Calculated properties

HfSiC2 (No. 156) by LAK → volume 13.3 Å3/atom
Fe2Ni (P-3m1), -0.75% biaxial strain in the (10-10) plane by GGA-PBEsol → density of electronic states g(E) within roughly 0.2 eV on either side of the Fermi level 1.323 states/eV per atom, Fermi-surface average of vF 2.573 10⁵ m/s, maximum site-projected spin moment 2.387 μB, ΔE vs. the undeformed cell 1.385 meV atom⁻¹, average in-plane stress (σxx + σyy)/2 (tensile > 0) -2.312 GPa
Ru2GeSi (P4/mmm) by GGA-PBEsol → volume 12.9 Å3/atom
NbTiLaNaO6 (No. 216) by GGA-PBEsol → volumetric mass density 5.493 g/cm^3, mean nearest-neighbour distance 2.112 Å, lattice constant a 7.841 Å, mean distance d_avg of the 12 nearest atoms from the Na site 2.772 Å
NbScPb2O6 (No. 123) by GGA-PBE (remark: doubtful) → reciprocal of the direction-averaged inverse hole effective mass 0.479 m_0
TaS2 (R-3m), -0.5% biaxial strain in the (0001) plane by vdW-DF-C09 → density of electronic states g(E) within roughly 0.2 eV on either side of the Fermi level 0.471 states/eV per atom, ΔE vs. the undeformed cell 0.547 meV atom⁻¹, average in-plane stress (σxx + σyy)/2 (tensile > 0) -1.052 GPa
SrCaRe2Bi4 (P4mm), on the lattice of SrCaMn2Bi4 by GGA-PBE → mean nearest-neighbour distance 3.072 Å, mean distance d_avg of the 4 nearest atoms from the Re site 2.816 Å
Ni2BaPAs (No. 99), FM spin arrangement by GGA-PBE → calculated bandgap 0.00 eV
Zn2Mg5O7 (No. 139) by SevenNet-l3i5 (machine-learned potential) (remark: without LO-TO splitting) → maximum zone-center phonon frequency (no LO-TO splitting) 551 1/cm
Mn4O3S3 (No. 155), biaxially strained by +1.5% in the (0001) plane by r²SCAN → maximum site-projected spin moment 4.309 μB
V2NbTaO10 (No. 6), biaxially strained by -2.4% in the (100) plane by r²SCAN → lattice constant a 4.088 Å, b lattice parameter 3.624 Å, unit-cell edge length c 12.05 Å, volumetric mass density 4.982 g/cm^3, mean nearest-neighbour distance 1.750 Å, minimum first-shell coordination distance d_min of V 1.579 Å
Ni2GeSi (No. 31), biaxially strained by +3% in the (001) plane by GGA-PBEsol → density of electronic states g(E) within roughly 0.2 eV on either side of the Fermi level 0.273 states/eV per atom, average in-plane stress (σxx + σyy)/2 (tensile > 0) 6.352 GPa
ZrNBr, sheet, +1% in-plane biaxial strain by GGA-PBEsol → mean nearest-neighbour distance 2.379 Å, geometric thickness (center to center of the outermost atoms) 6.452 Å, minimum first-shell coordination distance d_min of Zr 2.132 Å, longest Zr bond length in the first coordination shell 2.150 Å
BaSrTi2O6 (P4/mmm), +1.5% biaxial strain in the (001) plane, other dimensions held by DFT-LDA (remark: doubtful) → reciprocal of the direction-averaged inverse hole effective mass 1.101 m_0
wurtzite InAs by PBE0 → calculated smallest direct gap 1.104 eV; vs measured: InAs (wurtzite, P63mc): band gap = 0.48 eV (nanostructure, 10 K, polarized photocurrent spectroscopy)
NbTaAu2S6 (No. 26) by MACE-MPA-0 (machine-learned potential) (remark: doubtful: it relaxed to a cell whose proportions differ from the given one's by over 8%) → volume 23.1 Å3/atom
AlGa2N3 (No. 186) by r²SCANh → calculated bandgap 3.74 eV; vs measured: AlGa2N3 (alloy, P63mc): band gap = 4.09 eV (film, photoluminescence peak)
Sn6O (No. 162), under 8 GPa pressure by GGA-PBEsol → lattice constant a 5.764 Å, unit-cell edge length c 5.155 Å, volumetric mass density 8.154 g/cm^3, mean nearest-neighbour distance 2.405 Å, minimum first-shell coordination distance d_min of O 2.405 Å, longest O bond length in the first coordination shell 2.405 Å
TiRuPb2O6 (No. 87) by GGA-PBE → density of electronic states g(E) within roughly 0.2 eV on either side of the Fermi level 0.275 states/eV per atom, DOS spin polarization near EF -72.65 %, maximum site-projected spin moment 1.346 μB
cubic Na3SbSe4, (001) in-plane biaxial strain of +2.4%, no out-of-plane cell relaxation by GW (G₀W₀@PBE) → calculated bandgap 2.19 eV
MoWGe2Si2 (No. 8) by GGA-PBE → density of electronic states g(E) within roughly 0.4 eV on either side of the Fermi level 0.205 states/eV per atom
TaAlCa2O6 (No. 87), under 8 GPa pressure by DFT-LDA → conduction-band effective mass 1.24 m_0
Zn2InGa3O8 (R-3m) by GGA-PBE (remark: doubtful: it includes the strain energy of another functional's geometry) → enthalpy of formation -1.67 eV per atom
BC2N (No. 17), +2% uniaxial strain parallel to [001] by GW (G₀W₀@PBE) → calculated bandgap 3.67 eV; vs measured: unstrained BC2N (phase not stated): band gap = 2.0 eV
Cs2AgSbCl6 double perovskite (Fm-3m), -1% biaxial strain in the (110) plane by GGA-PBEsol → static εr 12.5
Ga2Ta3 (No. 127) by GGA-PBE → enthalpy of formation -0.27 eV per atom
rock-salt ZnS (Fm-3m) by GGA-PBEsol → volume 15.8 Å3/atom; vs measured: ZnS (4-layer polytype, P63mc): volume = 19.81 Å³/atom (diffraction)
Ba3Ru2SnO9 (Cmmm) by GGA-PBE (remark: doubtful) → maximum site-projected spin moment 1.133 μB
Ga2Cu (P4/mmm) by r²SCAN (remark: doubtful) → Fermi-surface average of vF 11.35 10⁵ m/s
auricupride (Cu3Au) by r²SCAN (remark: without LO-TO splitting) → maximum zone-center phonon frequency (no LO-TO splitting) 216 1/cm
1T-SnS2, [1-100], [0001] shear strain component = +5.4% by PBE+D3(BJ) → ΔE vs. the undeformed cell 2.017 meV atom⁻¹, shear stress τ 0.486 GPa
Ge2InSbTe5 (No. 156) by rev-vdW-DF2 → enthalpy of formation -0.13 eV per atom